crystal; space group; case; method; average volume per atom [A^3/atom]; lab value
AuMoN; P4mm, no. 99; -; r2SCAN; 13.9; -
MnGa₂Al; P1̄, no. 2; -; r2SCAN; 15.0; -
BiB2Se6; P2/c; -; r2SCAN+rVV10; 28.7; -
CsFe₂P₄; I4/mmm, no. 139; -; PBEsol; 17.5; -
AgNi3Fe2O4(BO3)2; Pbam; -; r2SCAN+U; 9.8; -
Sr₂MgAlN₃; P6₃mc, no. 186; -; r2SCAN; 15.7; -
Bi2Te3-type In₂Te₃; -; spin-unpolarized; r2SCAN+rVV10; 30.9; In2Te3 (F-43m): volume 35.18 Å³/atom (diffraction)
Co₇Ge₂; C2/m, no. 12; -; r2SCAN; 11.4; -